Calculated properties

Within DFT-r2SCAN, GdGaO2 (Pmmn) is found to have a largest local moment of 6.83 Bohr magnetons, a magnetisation μ0M of 0.00 T, a spin polarization ratio at the Fermi energy (absolute value) of 0.00 % and an energetic preference for ferromagnetism over the lowest-lying alternative ordering of -5 meV per magnetic atom. Within r2SCAN+U, HfTi2O5 (C2/c) (remark: the magnetic order is undecided) is found to have a largest local moment of 0.67 Bohr magnetons, a magnetisation μ0M of 0.25 T and an energetic preference for ferromagnetism over the lowest-lying alternative ordering of 0.0 meV per magnetic atom. Within DFT-r2SCAN, Pd2CoGe (I4/mmm) is found to have a largest local moment of 2.04 Bohr magnetons, a magnetisation μ0M of 0.00 T, a spin polarization ratio at the Fermi energy (absolute value) of 0.00 % and an energetic preference for ferromagnetism over the lowest-lying alternative ordering of -11 meV per magnetic atom. V3ZnN (Cmcm) was studied in DFT-r2SCAN, where its largest local moment equals 0.70 Bohr magnetons, its magnetisation μ0M equals 0.00 T, its spin polarization ratio at the Fermi energy (absolute value) equals 0.00 % and its energetic preference for ferromagnetism over the lowest-lying alternative ordering equals -8 meV per magnetic atom. CuCrS2 (P6_3mc) was studied in DFT-HSE06, where its largest local moment equals 2.83 Bohr magnetons, its magnetisation μ0M equals 0.00 T and its energetic preference for ferromagnetism over the lowest-lying alternative ordering equals -2 meV per magnetic atom. As measured, CuCrS2 (R3m) has an ordered moment of 2.37 μB (for Cr, by neutron diffraction). L12 VPt3 was studied in DFT-r2SCAN, where its largest local moment equals 1.69 Bohr magnetons, its magnetisation μ0M equals 0.27 T, its spin polarization ratio at the Fermi energy (absolute value) equals 62 % and its energetic preference for ferromagnetism over the lowest-lying alternative ordering equals 41 meV per magnetic atom. As measured, it has a saturation moment per atom of 0.025 μB (4.2 K, high-field magnetization to 150 kOe). As measured, VPt3 (phase not stated) has an ordered moment of 1 μB (for V, 1.7 K, atomically ordered). Within DFT-r2SCAN, Sc6Si (P-3m1) (remark: the magnetic order is undecided) is found to have a largest local moment of 0.42 Bohr magnetons, a magnetisation μ0M of 0.07 T, a spin polarization ratio at the Fermi energy (absolute value) of 3 % and an energetic preference for ferromagnetism over the lowest-lying alternative ordering of 0.0 meV per magnetic atom. Within DFT-r2SCAN, Ni2In-type MnNiGa is found to have a largest local moment of 3.75 Bohr magnetons, a magnetisation μ0M of 1.19 T, a spin polarization ratio at the Fermi energy (absolute value) of 3 % and an energetic preference for ferromagnetism over the lowest-lying alternative ordering of 77 meV per magnetic atom. Mn2VTe5 (Cc) was studied in r2SCAN+rVV10 (remark: the magnetic order is undecided), where its largest local moment equals 4.37 Bohr magnetons, its magnetisation μ0M equals 0.17 T, its spin polarization ratio at the Fermi energy (absolute value) equals 23 % and its energetic preference for ferromagnetism over the lowest-lying alternative ordering equals -65 meV per magnetic atom. Ba5PbNb2S10 (Fmm2) was studied in DFT-r2SCAN (remark: the magnetic order is undecided), where its largest local moment equals 0.19 Bohr magnetons, its magnetisation μ0M equals 0.00 T, its spin polarization ratio at the Fermi energy (absolute value) equals 0.00 % and its energetic preference for ferromagnetism over the lowest-lying alternative ordering equals -2 meV per magnetic atom. Within DFT-r2SCAN, LiFe2Ni3Sb3 (Imm2) is found to have a largest local moment of 3.28 Bohr magnetons, a magnetisation μ0M of 0.63 T, a spin polarization ratio at the Fermi energy (absolute value) of 94 % and an energetic preference for ferromagnetism over the lowest-lying alternative ordering of 31 meV per magnetic atom. InVTe3 (P2_1/m) was studied in r2SCAN+rVV10 (remark: the magnetic order is undecided), where its largest local moment equals 2.19 Bohr magnetons, its magnetisation μ0M equals 0.15 T, its spin polarization ratio at the Fermi energy (absolute value) equals 95 % and its energetic preference for ferromagnetism over the lowest-lying alternative ordering equals 0.0 meV per magnetic atom. Within r2SCAN+rVV10, NbVS4 (Pmma) is found to have a largest local moment of 1.13 Bohr magnetons, a magnetisation μ0M of 0.00 T and an energetic preference for ferromagnetism over the lowest-lying alternative ordering of -11 meV per magnetic atom. Within DFT-r2SCAN, Nb2Mn4Ga3C3 (C2/m) (remark: the magnetic order is undecided) is found to have a largest local moment of 2.37 Bohr magnetons, a magnetisation μ0M of 0.00 T, a spin polarization ratio at the Fermi energy (absolute value) of 0.00 % and an energetic preference for ferromagnetism over the lowest-lying alternative ordering of -3.4 meV per magnetic atom. BaVSe4 (P4/nbm) was studied in DFT-r2SCAN (remark: the magnetic order is undecided), where its largest local moment equals 0.08 Bohr magnetons, its magnetisation μ0M equals 0.03 T and its spin polarization ratio at the Fermi energy (absolute value) equals 10 %. Sr2TaMoO6 (I4/m) was studied in DFT-r2SCAN, where its largest local moment equals 1.49 Bohr magnetons, its magnetisation μ0M equals 0.00 T and its energetic preference for ferromagnetism over the lowest-lying alternative ordering equals -115 meV per magnetic atom.